With PET-OMAD-S (machine-learned potential), we obtain for rocksalt zinc(II) oxide [Fm-3m] (biaxial ε_∥ = +1.5%, (001) plane) a volume per atom of 9.8 Å³/atom. Experimentally, unstrained ZnO (P63mc) has a volume of 11.90 Å³/atom (293 K, diffraction).
With DFT-PBEsol, we obtain for AuPd4In3 [P-6m2] (remark: doubtful) a mean density of states in a window of roughly ±0.2 eV centred on E_F of 0.629 states/eV per atom.